Calculated properties

Formula	Symmetry	System	Functional	Computed band gap [eV]	experiment
Ta2NbC3	Immm	+3.6% shear strain between [100] and [010]	DFT-r2SCAN	0.00	-
In2ScGaO6	R3	-1.6% uniaxial strain along [11-20]	optB88-vdW	2.22	-
ordered In₀.₆₂₅Al₀.₃₇₅N	C2/m	(010) in-plane biaxial strain of +1%	HSE06@PBE	2.04	-
Al1 P2 Sc1	P3m1	under 1 GPa	GW (G0W0@PBE)	2.55	-
As1 Na3	P6₃/mmc	-	DFT-PBE	0.17	-
3R-MoSSe	R3m	-2% biaxial strain in the (0001) plane	HSE06@PBE	1.19	MoSSe (Janus 1H monolayer, P3m1): optical gap = 1.75 eV (monolayer, 77 K, photoluminescence)
Mo1 N3 Zr2	P3̄m1	(0001) in-plane biaxial strain of +1%	DFT-PBEsol	0.00	-
ordered Ba₀.₅Ca₀.₅HfO₃	Amm2	-	vdW-DF-cx	3.66	-
Ga1 In5 Se4 Te2	-	2D sheet	HSE06+D3(BJ)	1.96	-
ordered Mg₀.₂₅Cd₀.₇₅Se	Amm2	-	DFT-PBE	0.89	-
ordered Sn₀.₅Ge₀.₅N	Ima2	(001) in-plane biaxial strain of +0.5%	HSE06@PBE	1.13	-
ordered In₀.₅Ga₀.₂₅Al₀.₂₅P	I4̄	(100) in-plane biaxial strain of -1%	PBE0@PBE	2.87	unstrained In0.5Ga0.25Al0.25P (alloy, F-43m): band gap = 2.25 eV (disordered alloy, at direct-indirect crossover composition)
Al1 N3 Sc1 Y1	P3m1	-	GW (G0W0@LDA)	1.22	-
Nb4P2O	P-6m2	on the lattice of V4P2O	DFT-r2SCAN	0.00	-
B1 CsBr	-	(001) in-plane biaxial strain of -4.5%	PBEsol+D3(BJ)	4.70	unstrained CsBr (Pm-3m): band gap = 7.3 eV
PdAsSe	Immm	at 5 GPa	PBE+D3(BJ)	0.00	-